Formula	Space group	System	experiment	Functional	Remark	Cell volume per atom [Å^3/atom]
Mg2PtPd	Cmmm	-	-	TM	-	15.3
KScSe2	P-3m1	-	-	r²SCAN+D3(BJ)	-	25.8
SrZrP2O8	C2/m	-	-	r²SCAN+D3(BJ)	-	13.7
Be2SnGeSb2As2	C2	-	-	DFT-HSE06	-	23.7
Pb2SSe	P-4m2	-	-	DFT-PBEsol	-	36.9
LaHCl2	R3m	-	-	PBEsol+D3	-	21.1
HfZr5Rh4Cu2	I4mm	biaxially strained by +4.5% in the (110) plane	-	DFT-PBEsol	-	17.3
K2PtO2	Cmc21	-	-	DFT-r2SCAN	-	16.7
GaAl2PAs2	P3m1	-	-	DFT (LDA)	-	21.6
Mg3ZnIn2	P4/mmm	-	-	DFT-PBEsol	-	20.8
Sc3MgGa2	P4/mmm	-	-	PET-OMAD-S (machine-learned potential)	-	19.5
BeZn2PbTe4	P-42m	-	-	DFT (LDA)	-	29.5
Mo3WO12	Cm	-	-	DFT-r2SCAN	-	14.1
SrZnSi2N4	I-4	-	-	WC	-	11.8
Pd3Cu2Ge	Cmmm	-	-	DFT-PBEsol	-	13.4
double perovskite Ba2CdWO6	-	-	-	optB88-vdW	-	15.0
Cs2KLuCl6	Fm-3m	-	-	TPSS	doubtful: the result may have an error that comes from the set-up or the analysis	33.7
CeCuGe	P63/mmc	biaxially strained by -0.8% in the (0001) plane	unstrained CeCuGe (P63/mmc): volume 21.28 Å³/atom (diffraction)	AM05	-	19.5
TaW2B6	R-3m	-	-	DFT-r2SCAN	-	8.9
Sr3MgO	Pm-3m	-	-	r²SCAN+D3(BJ)	-	29.5
NaAgGa2S4	I-4	-	-	DFT-HSE06	-	22.5
BaCaNi2Si2	P4mm	-	-	DFT-PBEsol	-	22.0
ScMgPt2Al	I-4m2	-	-	DFT-HSE06	-	17.9
TiSn2Se6	C2/m	biaxially strained by -3% in the (001) plane	-	r²SCAN+rVV10	-	24.3
Ni2CuAl	I4/mmm	-0.5% biaxial strain in the (001) plane	-	rev-vdW-DF2	-	11.4
TaAuAl	P63/mmc	-	-	DFT-PBEsol	-	16.3
Si4C3Ge	P-43m	biaxially strained by -3% in the (001) plane	-	DFT-PBEsol	-	12.1
TiAg	P-6m2	3 + 3 superlattice	TiAg (P4/mmm): volume 17.17 Å³/atom (diffraction)	EAM (force field)	-	17.6
CsTlIn2I4	P2/m	under uniaxial strain of +0.5% in the [010] direction	-	DFT-r2SCAN	-	46.9
MnGa2Al6	P-62m	-	-	PET-OMat-S (machine-learned potential)	-	16.0
HfSnS2Te2	P3m1	-	-	rVV10	-	28.1
Ca4Po3Te	Pm-3m	biaxially strained by +3.6% in the (001) plane	-	DFT-PBEsol	-	35.0